crystal & symmetry & system & functional & remark & result & measured \\
\hline
BaAg2TiTeS2Se & P1 & - & DFT-HSE06 & - & calculated band gap 1.92 eV & - \\
CrRu3 & Pm-3m & - & PET-OMat-S (machine-learned potential) & - & volume 13.4 Å³ per atom & - \\
SnAu$_5$ & No. 155 & - & DFT-r2SCAN & - & lattice constant a 5.132 Å; lattice constant c 14.53 Å; density 16.59 g/cm³; mean distance to the nearest neighbour 2.932 Å & a = 5.092, c = 14.333 Å (diffraction), density = 17.08 g/cm³ (ζ', hcp) \\
Nb$_3$TiGe$_2$Sn$_2$ & No. 156 & - & DFT (LDA) & - & formation energy -0.21 eV per atom & - \\
Nb$_2$PtS$_6$ & No. 2 & Cm atomic arrangement & optB88-vdW & doubtful: it includes the strain energy of another functional's geometry & energy relative to the C2/m order 0.030 meV/atom & - \\
Sb$_4$AlP$_5$ & No. 119 & - & DFT-r2SCAN & - & density 4.256 g/cm³; mean distance to the nearest neighbour 2.566 Å; lattice constant a 3.837 Å; lattice constant c 35.46 Å; mean distance from the Sb site to its 4 nearest neighbours 2.684 Å & - \\
C$_5$N$_4$ & No. 161 & - & DD-RSH-CAM & - & calculated smallest direct gap 10.33 eV & - \\
C$_5$H$_3$I$_2$N & No. 42 & - & HSE06+D3 & - & electron effective mass 0.88 electron masses & - \\
AlNiCo & No. 107 & - & DFT-PBEsol & - & density 7.181 g/cm³; mean distance to the nearest neighbour 2.433 Å; mean distance from the Ni site to its 14 nearest neighbours 2.602 Å & - \\
ordered Ga$_{0.5}$Al$_{0.5}$P$_{0.5}$As$_{0.5}$ & No. 25 & (100) in-plane biaxial strain of +0.75% & DFT-HSE06 & - & calculated band gap 1.85 eV & - \\
RuHfGe & No. 62 & - & AM05 & - & density of states within about 0.4 eV of the Fermi level 0.442 states/eV per atom & - \\
Ta5Co4Mo & P4/mmm & - & DFT-PBEsol & without LO-TO splitting & highest zone-center phonon 243 cm⁻¹ & - \\